[r2SCAN meta-GGA] Mg2Hg3Zn2Te7 [Cm]: formation energy = -0.5 eV per atom
[HSE06 hybrid DFT] Ga₄BP₄Sb [R3m], (11-20) slab, 7.6 Å film: calculated VBM–CBM gap = 1.0 eV
[r2SCAN meta-GGA] Mg3LaRh8 [Cm], neutral Mg-on-Rh antisite (site 2 of 4), 36-atom cell, from the pure elements: E_f = -0.2 eV
[DFT (PBEsol)] Rb2Bi2O5 [P1] (remark: doubtful: the cells may differ in a second way, such as a distortion that only some of them made, so their differences needn't come from the stated change): static relative permittivity = 11
[HSE06 hybrid DFT] chalcopyrite CuGaSe₂: calculated widest DOS gap near the Fermi level EF = 1.361 eV, calculated energy gap between occupied and unoccupied states = 1.361 eV; vs experimental value: band gap 1.7 eV (experimental value quoted from Samanta)
[rev-vdW-DF2] HfZrSn [P31m], Nb substituting for Hf, 1 in 9 (remark: doubtful: it includes the strain energy of another functional's geometry): substitution energy E_sub = 0.5 eV
[DFT (PBEsol)] TiRu4Si2Ge [Pmmm]: cell volume per atom = 13 Å^3/atom
[r2SCAN meta-GGA] La₅GaTe₈ [I-4], Y substituting for La (site 2 of 2), 1 in 10: lattice constant a = 9.694 Å, lattice parameter c = 9.695 Å, average nearest-neighbor distance at the 8-coordinate dopant site = 3.301 Å, per-atom volume change ΔV/V0 = -0.868 %